{"compound": "N2OTaY", "space_group": "P4mm", "system": "P = 10 GPa", "method": "HSE12s+SOC", "C13 [GPa]": 149.4, "C33 [GPa]": 252.6, "C44 [GPa]": 43.06, "VRH Poisson's ratio": 0.340, "vL (polycrystal) [km s⁻¹]": 6.087, "speed of sound (shear waves, polycrystal) [km s⁻¹]": 2.994}
{"compound": "Cu2Rb2STe", "space_group": "Amm2", "method": "DFT (r2SCAN)", "conduction-band effective mass [m_0]": 0.37}
{"compound": "As2GeZn", "space_group": "Fdd2", "method": "HSEsol", "calculated energy band gap [eV]": 0.95, "experimental value": "As2GeZn (I-42d): band gap 1.15 eV"}
{"compound": "Na2InBiI6", "space_group": "R3", "system": "+0.5% biaxial strain in the (0001) plane", "method": "hybrid DFT (HSE06)", "calculated lowest direct bandgap [eV]": 2.290, "mh* (harmonic average over directions) [m_0]": 0.459, "energy relative to the unstrained structure [meV per atom]": 0.082, "mean biaxial stress (tension positive) [GPa]": 0.073}
{"compound": "BNi2", "space_group": "P63/mmc", "method": "MACE-MPA-0 (machine-learned potential)", "arithmetic mean of the Voigt and Reuss shear moduli [GPa]": 59.76, "modulus of elasticity (Hill average) [GPa]": 161.8, "C11 [GPa]": 228.4, "C12 [GPa]": 137.5, "C13 [GPa]": 155.0, "C33 [GPa]": 357.5}
{"compound": "C6Ta5", "space_group": "Cmmm", "method": "DFT (r2SCAN)", "average nearest-neighbour interatomic distance [Å]": 2.015, "cell parameter a [Å]": 3.080, "c [Å]": 3.023, "avg. 1NN shell distance (C site) [Å]": 2.101}
{"compound": "ClEu2H3", "space_group": "P-3m1", "method": "mTASK", "magnetization M [μB/atom]": 2.33}
{"compound": "CaGe2S3", "space_group": "P-3m1", "method": "DFT (r2SCAN)", "C13 [GPa]": 44.46, "C33 [GPa]": 113.8, "C44 [GPa]": 59.72, "VRH Poisson's ratio": 0.220, "vL (polycrystal) [km s⁻¹]": 5.858, "speed of sound (shear waves, polycrystal) [km s⁻¹]": 3.511}
{"compound": "Hf2N4Ta3", "space_group": "P-3m1", "method": "rVV10", "N(E) within ~0.2 eV of EF [states/eV per atom]": 0.304}
{"compound": "B3In2N7Y2", "space_group": "Imm2", "method": "DFT (PBEsol)", "atomic volume [Å3/atom]": 11.1}
{"compound": "AlGeMn2Rh2Ti2", "space_group": "P-4m2", "method": "PET-OMat-S (machine-learned potential)", "C44 [GPa]": 96.40, "VRH Poisson's ratio": 0.280, "vL (polycrystal) [km s⁻¹]": 6.417, "speed of sound (shear waves, polycrystal) [km s⁻¹]": 3.546, "ΘD (elastic) [K]": 494.2}
{"compound": "Ga2LaNi4Y", "space_group": "P-6m2", "system": "+2.4% biaxial strain parallel to (0001)", "method": "hybrid DFT (HSE06)", "N(E) within ~0.2 eV of EF [states/eV per atom]": 0.470, "energy relative to the unstrained structure [meV per atom]": 13.00, "mean biaxial stress (tension positive) [GPa]": 4.848}